{"compound": "MgGa₂SiO₆", "space_group": "P6̄m2", "system": "at 3 gigapascals", "method": "GGA-PBE", "unit-cell parameter a [Å]": 3.176, "c [Å]": 11.68, "density [g/cm^3]": 4.687, "nearest-neighbor distance averaged over all atoms [Å]": 1.828, "minimum distance from Ga to its nearest neighbors [Å]": 1.938, "longest Ga–neighbour distance in the first coordination sphere [Å]": 1.938}
{"compound": "PdNiSi", "space_group": "P6₃/mmc", "method": "GGA-PBEsol", "unit-cell parameter a [Å]": 3.962, "c [Å]": 5.393, "density [g/cm^3]": 8.751, "nearest-neighbor distance averaged over all atoms [Å]": 2.410}
{"compound": "YAlO₃ (yttrium orthoaluminate)", "space_group": "R32", "system": "-1% uniaxial deformation along [0001]", "measured": "unstrained YAlO3 (orthorhombic perovskite, Pnma): density 5.35 g/cm³", "method": "GGA-PBEsol", "unit-cell parameter a [Å]": 5.349, "c [Å]": 13.63, "density [g/cm^3]": 4.835, "nearest-neighbor distance averaged over all atoms [Å]": 2.004, "minimum distance from O to its nearest neighbors [Å]": 1.966, "longest O–neighbour distance in the first coordination sphere [Å]": 2.132}
{"compound": "LaZn5", "space_group": "P6/mmm", "measured": "a = 5.465, c = 4.257 Å (single crystal, 296 K, single-crystal X-ray diffraction)", "method": "GGA-PBEsol", "unit-cell parameter a [Å]": 5.353, "c [Å]": 4.195, "density [g/cm^3]": 7.429, "nearest-neighbor distance averaged over all atoms [Å]": 2.686}
{"compound": "PtAgCuAl", "space_group": "Pmmm", "method": "r2SCAN meta-GGA", "remark": "doubtful", "unit-cell parameter a [Å]": 3.553}
{"compound": "WTiS₂Se₂", "space_group": "P3m1", "system": "at 6 gigapascals", "method": "rev-vdW-DF2", "unit-cell parameter a [Å]": 3.272, "c [Å]": 11.54, "density [g/cm^3]": 7.046, "nearest-neighbor distance averaged over all atoms [Å]": 2.438, "minimum distance from Se to its nearest neighbors [Å]": 2.517, "longest Se–neighbour distance in the first coordination sphere [Å]": 2.554}
{"compound": "Ge2Au2Te5", "space_group": "P-3m1", "method": "GGA-PBEsol", "unit-cell parameter a [Å]": 4.148, "c [Å]": 14.98, "density [g/cm^3]": 8.756, "nearest-neighbor distance averaged over all atoms [Å]": 2.869}
{"compound": "GeBiGaTe₄", "space_group": "R3m", "method": "rev-vdW-DF2", "unit-cell parameter a [Å]": 4.227, "c [Å]": 40.22, "density [g/cm^3]": 6.899, "nearest-neighbor distance averaged over all atoms [Å]": 2.941, "minimum distance from Bi to its nearest neighbors [Å]": 3.054, "longest Bi–neighbour distance in the first coordination sphere [Å]": 3.268}
{"compound": "ZnNi2O4", "space_group": "Fd-3m", "system": "-2% biaxial strain in the (111) plane", "method": "GGA-PBEsol", "unit-cell parameter a [Å]": 8.108, "density [g/cm^3]": 6.157, "nearest-neighbor distance averaged over all atoms [Å]": 1.911, "minimum distance from Zn to its nearest neighbors [Å]": 1.936, "longest Zn–neighbour distance in the first coordination sphere [Å]": 1.955, "perpendicular strain ε_⊥ along the (111) normal [%]": 2.070}
{"compound": "Al₄Se₃S", "space_group": "P3m1", "system": "-1% uniaxial deformation along [112̄0]", "method": "PBE+D3(BJ)", "unit-cell parameter a [Å]": 3.682, "c [Å]": 16.19, "density [g/cm^3]": 3.313, "nearest-neighbor distance averaged over all atoms [Å]": 2.412, "minimum distance from Se to its nearest neighbors [Å]": 2.434, "longest Se–neighbour distance in the first coordination sphere [Å]": 2.440}
{"compound": "Eu₃Co₃Zn", "space_group": "Cmcm", "method": "PBE+U", "unit-cell parameter a [Å]": 4.446, "b-axis lattice constant [Å]": 10.75, "c [Å]": 12.80}
{"compound": "NbWCN", "space_group": "P3m1", "system": "(0001) biaxial strain, ε = +0.75%", "method": "GGA-PBE", "unit-cell parameter a [Å]": 2.964, "c [Å]": 5.747, "density [g/cm^3]": 11.50, "nearest-neighbor distance averaged over all atoms [Å]": 2.210, "minimum distance from Nb to its nearest neighbors [Å]": 2.276, "longest Nb–neighbour distance in the first coordination sphere [Å]": 2.280}
{"compound": "Mg₂Cu₅", "space_group": "I4/mmm", "system": "(001) biaxial strain, ε = +1.5%", "method": "GGA-PBE", "unit-cell parameter a [Å]": 3.114, "c [Å]": 20.46, "density [g/cm^3]": 6.135, "nearest-neighbor distance averaged over all atoms [Å]": 2.615, "minimum distance from Mg to its nearest neighbors [Å]": 2.718, "longest Mg–neighbour distance in the first coordination sphere [Å]": 3.210}
{"compound": "RbLuO₂", "space_group": "R3̄m", "measured": "a = 3.4, c = 19.15 Å (α-NaFeO2 type), density 7.6 g/cm³", "method": "GGA-PBE", "unit-cell parameter a [Å]": 3.444, "c [Å]": 19.63, "density [g/cm^3]": 7.223, "nearest-neighbor distance averaged over all atoms [Å]": 2.448}
{"compound": "TiCrO3F2", "space_group": "Cmcm", "method": "PBE+U", "unit-cell parameter a [Å]": 3.136, "b-axis lattice constant [Å]": 10.41, "c [Å]": 11.96}
{"compound": "SrGd₂Si₂Se₈", "space_group": "Cc", "method": "PBE+U", "unit-cell parameter a [Å]": 16.11, "b-axis lattice constant [Å]": 9.540, "c [Å]": 10.66, "cell angle beta (conventional cell) [deg]": 120.0}
{"compound": "ErNi5Sn", "space_group": "Pnma", "method": "GGA-PBE", "unit-cell parameter a [Å]": 8.010, "b-axis lattice constant [Å]": 4.837, "c [Å]": 10.20}
{"compound": "Sc₅Al₂N₇", "space_group": "R3̄m", "system": "(0001) biaxial strain, ε = +0.5%", "method": "GGA-PBE", "unit-cell parameter a [Å]": 3.130, "c [Å]": 53.24, "density [g/cm^3]": 4.156, "nearest-neighbor distance averaged over all atoms [Å]": 2.199, "minimum distance from N to its nearest neighbors [Å]": 2.128, "longest N–neighbour distance in the first coordination sphere [Å]": 2.236}
{"compound": "CoSbO3", "space_group": "P4mm", "system": "-0.8% biaxial strain in the (001) plane", "method": "rev-vdW-DF2", "unit-cell parameter a [Å]": 3.616, "c [Å]": 4.760, "density [g/cm^3]": 6.103, "nearest-neighbor distance averaged over all atoms [Å]": 1.931, "minimum distance from O to its nearest neighbors [Å]": 1.762, "longest O–neighbour distance in the first coordination sphere [Å]": 2.198}
{"compound": "Cd₂ZnTe₃", "space_group": "P3m1", "system": "(0001) biaxial strain, ε = -3.6%", "method": "GGA-PBE", "unit-cell parameter a [Å]": 4.408, "c [Å]": 11.55, "density [g/cm^3]": 5.751, "nearest-neighbor distance averaged over all atoms [Å]": 2.737, "minimum distance from Cd to its nearest neighbors [Å]": 2.798, "longest Cd–neighbour distance in the first coordination sphere [Å]": 2.843}
{"compound": "HoNd₄Mn₂Sb", "space_group": "I4/mcm", "method": "GGA-PBE", "unit-cell parameter a [Å]": 8.040, "c [Å]": 13.70}
{"compound": "Pb₃ZrTi₂O₉", "space_group": "Pmm2", "system": "(010) biaxial strain, ε = -4.5%", "method": "GGA-PBEsol", "unit-cell parameter a [Å]": 3.785, "b-axis lattice constant [Å]": 12.18, "c [Å]": 4.079, "density [g/cm^3]": 8.411, "nearest-neighbor distance averaged over all atoms [Å]": 2.019, "minimum distance from Zr to its nearest neighbors [Å]": 1.926}
{"compound": "CsBi₂", "space_group": "Fd3̄m", "measured": "a = 9.746 Å (C15)", "method": "GGA-PBEsol", "unit-cell parameter a [Å]": 9.639, "density [g/cm^3]": 8.172, "nearest-neighbor distance averaged over all atoms [Å]": 3.604}
{"compound": "NaMnBi", "space_group": "P4/nmm", "measured": "a = 4.571, c = 7.743 Å (neutron powder diffraction)", "method": "r2SCAN meta-GGA", "unit-cell parameter a [Å]": 4.536, "c [Å]": 7.637, "density [g/cm^3]": 6.063, "nearest-neighbor distance averaged over all atoms [Å]": 2.998, "minimum distance from Na to its nearest neighbors [Å]": 3.281, "longest Na–neighbour distance in the first coordination sphere [Å]": 3.465}
{"compound": "Mn₂CoNiSb₂", "space_group": "R3m", "system": "(112̄0) biaxial strain, ε = -1.6%", "method": "GGA-PBE", "unit-cell parameter a [Å]": 4.100, "c [Å]": 20.03, "density [g/cm^3]": 7.932, "nearest-neighbor distance averaged over all atoms [Å]": 2.492, "minimum distance from Ni to its nearest neighbors [Å]": 2.508, "longest Ni–neighbour distance in the first coordination sphere [Å]": 2.543}
{"compound": "PtNiSi2", "space_group": "Pmn21", "system": "-3.6% biaxial strain in the (010) plane", "method": "GGA-PBE", "unit-cell parameter a [Å]": 3.395, "b-axis lattice constant [Å]": 5.623, "c [Å]": 5.627, "density [g/cm^3]": 9.584, "nearest-neighbor distance averaged over all atoms [Å]": 2.338, "minimum distance from Ni to its nearest neighbors [Å]": 2.316}
{"compound": "CoNiTe2", "space_group": "P-3m1", "system": "-1% uniaxial strain along [0001]", "method": "GGA-PBE", "unit-cell parameter a [Å]": 3.984, "c [Å]": 5.236, "density [g/cm^3]": 8.601, "nearest-neighbor distance averaged over all atoms [Å]": 2.618, "mean transverse normal strain [%]": 0.297}
{"compound": "IrAl2", "space_group": "P4/mmm", "system": "+1% biaxial strain in the (001) plane", "method": "GGA-PBE", "unit-cell parameter a [Å]": 4.333, "c [Å]": 2.806, "density [g/cm^3]": 7.760, "nearest-neighbor distance averaged over all atoms [Å]": 2.581, "minimum distance from Ir to its nearest neighbors [Å]": 2.581, "longest Ir–neighbour distance in the first coordination sphere [Å]": 2.806}
{"compound": "InAlBi₂", "space_group": "R3̄m", "system": "-3% uniaxial deformation along [0001]", "method": "GGA-PBE", "unit-cell parameter a [Å]": 4.323, "c [Å]": 21.63, "density [g/cm^3]": 7.965, "nearest-neighbor distance averaged over all atoms [Å]": 3.020, "minimum distance from Al to its nearest neighbors [Å]": 2.957, "longest Al–neighbour distance in the first coordination sphere [Å]": 2.957}
{"compound": "GeBi₂Te₄", "system": "two-dimensional crystal", "method": "GGA-PBEsol", "unit-cell parameter a [Å]": 4.255, "nearest-neighbor distance averaged over all atoms [Å]": 2.998, "z_max − z_min of the atomic positions [Å]": 11.11, "minimum distance from Ge to its nearest neighbors [Å]": 2.814, "longest Ge–neighbour distance in the first coordination sphere [Å]": 2.814}
{"compound": "FeVSbO6", "space_group": "P42nm", "method": "PBE+U", "unit-cell parameter a [Å]": 4.637, "c [Å]": 9.258}
{"compound": "Fe₄Co", "space_group": "Fmmm", "method": "GGA-PBEsol", "unit-cell parameter a [Å]": 2.784, "b-axis lattice constant [Å]": 3.960, "c [Å]": 19.79, "density [g/cm^3]": 8.596, "nearest-neighbor distance averaged over all atoms [Å]": 2.415, "minimum distance from Fe to its nearest neighbors [Å]": 2.411}